Benchmark for Th2(BO4)(PO4) (P21/c)

Density
- calculated, r²SCAN: 7.73 g/cm³
- lab: 7.82 g/cm³ (monoclinic, single crystal, calculated from X-ray cell)

Volume
- calculated, r²SCAN: 11.35 Å³/atom
- lab: 11.22 Å³/atom (diffraction)